Computed values

We ran PBEsol on NiWO4 [P2/c] (+2% biaxial strain in the (010) plane, other dimensions held) and found that its magnetization M is 0.33 μ_B/atom.

We ran HSE06+D3 on monoclinic ordered Sr0.5Ca0.5Bi2O4 [Cm, No. 8] and found that its volume per atom is 18.1 Å³ per atom.

We ran HSE06 on Fe13Co2 [C2/m] and found that its magnetization M is 2.69 μ_B/atom.

We ran PBEsol on monoclinic Al2SrCa2As4 [C2/m, No. 12] (+4.5% shear strain between [001] and [010]) (remark: doubtful: the gap is so narrow that the bands may be crossed or inverted) and found that its theoretical band gap is 0.03 eV.

We ran HISS on tetragonal Fe4USi4 [I4/m, No. 87] (remark: not the ground state) and found that its magnetization M is 0.25 μ_B/atom.

When hexagonal NbLiS2 [P-6m2, No. 187] is calculated with PET-OMat-S (machine-learned potential), the volume per atom is 16.4 Å³ per atom. In experiments on NbLiS2 (P63/mmc), the volume is 15.49 Å³/atom (diffraction).

When Rb2Ni2ZnO4 [C2/c] is calculated with r2SCAN, the maximum local spin moment is 1.590 μ_B.

We ran HSE06 on BaSrAl2F10 [C2] and found that its theoretical lowest direct bandgap is 9.112 eV.

When monoclinic Sn2CaRb2Se4 [C2/m, No. 12] is calculated with PET-OMat-S (machine-learned potential), the formation energy per atom is -1.06 eV per atom.

We ran PBEsol on FePd6Ru [P4/mmm] (remark: doubtful) and found that its volume per atom is 14.2 Å³ per atom.

We ran AM05 on Nb5Mo4 [P-3m1] and found that its volume per atom is 16.3 Å³ per atom.

When monoclinic B4N2PSb [Cm, No. 8] (-2% biaxial strain in the (100) plane) is calculated with LDA, the electronic density of states near the Fermi level (within about 0.2 eV) is 0.114 states/eV per atom.